Computed values

* spinel manganese dioxide: GGA-PBE volume 11.0 Å³/atom [experimental value: MnO2 (P42/mnm): volume = 9.21 Å³/atom (diffraction)]
* scheelite-type PWO: r2SCAN+rVV10 density 8.50 g/cm³, energy above competing phases -74 meV/atom, cohesive energy 5.90 eV/atom [experimental value: density = 8.28 g/cm³ (tetragonal)]
* Ba10Tb6O15I8 in P2/m, No. 10: r2SCAN+rVV10 density 5.48 g/cm³
* molybdenum(VI) oxide (MoO3) in Ama2, No. 40: r2SCAN+rVV10 bulk modulus 63 GPa
* zirconium gallium germanide Zr5GaGe3 in Cmcm, No. 63: r²SCAN density 7.13 g/cm³, energy above competing phases 57 meV/atom, cohesive energy 5.58 eV/atom, states at Fermi level 0.67 per eV per atom
* Mn2Ni4RhCu in I4/mmm: GGA-PBE magnetic moment 1.00 μB/atom
* vanadium iron boride V11FeB8 in P2/m, No. 10: r²SCAN largest atomic moment 2.19 μB, magnetisation 0.11 T, size of the spin polarisation at Fermi level 29 %, lead of parallel spins over the best other order 16 meV per magnetic atom
* bismuth aluminum selenide BiAl4Se5 in Pmm2, No. 25: HSE06 calculated band gap 1.57 eV
* urania (UO2) in Immm, No. 71: r²SCAN magnetic moment 0.00 μB/atom
* LiAl(CN2)2 in R-3m: r²SCAN formation energy -0.58 eV/atom
* dysprosium cobalt gallium selenide Dy3CoGaSe7 in P63, No. 173: r²SCAN formation energy -1.53 eV/atom
* VMoO5 in P4/n: r²SCAN magnetic moment 0.00 μB/atom
* BaPd(CO3)2 in R-3, No. 148: r²SCAN (remark: the magnetic order is undecided) largest atomic moment 1.36 μB, magnetisation 0.17 T, lead of parallel spins over the best other order 0.0 meV per magnetic atom
* CoNiPt2 in P4/mmm: r²SCAN formation energy -0.14 eV/atom
* Lu2O2(SO3) in P-1, No. 2: r²SCAN formation energy -2.94 eV/atom
* ReFeB in Pnma: GGA-PBE volume 10.0 Å³/atom
* Al2SbAsO6 in R3, No. 146: rev-vdW-DF2 formation energy -2.28 eV/atom
* AgBiSCl2 in Cmcm, No. 63: GGA-PBE density 5.54 g/cm³, energy above competing phases 6 meV/atom, cohesive energy 2.83 eV/atom
* LiPbF3 in Imma: GGA-PBE volume 12.8 Å³/atom
* Li2CoTcO4 in P-1: r2SCAN+U largest atomic moment 2.59 μB, magnetisation 0.47 T, lead of parallel spins over the best other order -116 meV per magnetic atom
* Au2SiS4 in C2/m, No. 12: r2SCAN+rVV10 volume 23.3 Å³/atom
* AgBiP2Se6 in R3, No. 146: r2SCAN+rVV10 calculated band gap 1.80 eV [experimental value: AgBiP2Se6 (R-3): band gap = 1.6 eV (an indirect gap, at 20 K, by optical transmission, on a thin flake)]
* scandium manganese iron phosphide ScMn3Fe3P4 in P-6m2, No. 187: r²SCAN (remark: the magnetic order is undecided) largest atomic moment 2.81 μB, magnetisation 1.03 T, size of the spin polarisation at Fermi level 51 %, lead of parallel spins over the best other order 2.9 meV per magnetic atom
* titanium nickel arsenide TiNiAs in P-62m, No. 189: r²SCAN shear modulus 87 GPa, Young's modulus 223 GPa
* KLiSr2F6 in Cmc21: r²SCAN formation energy -3.69 eV/atom
* cesium tungsten iodide Cs3W2I9 in R3m, No. 160: r2SCAN+rVV10 formation energy -0.85 eV/atom
* NaMn2CoPH5 in I4mm: r2SCAN+rVV10 magnetic moment 0.00 μB/atom
* kamiokite (Fe2Mo3O8): r2SCAN+U largest altermagnetic splitting 0.04 eV, mean altermagnetic splitting 0.004 eV, lead of the best altermagnetic order over the best other 0.3 meV per magnetic atom
* lithium bismuth fluoride LiBiF4 in P4/nbm, No. 125: r2SCAN+U calculated least direct gap 3.91 eV
* Eu2TiTaO6 in P4/mmm: r²SCAN formation energy -3.29 eV/atom
* Tl2SrO2F4 in Ccce, No. 68: r²SCAN formation energy -2.31 eV/atom
* hafnium tantalum oxide Hf4Ta2O13 in P-1, No. 2: r²SCAN volume 10.6 Å³/atom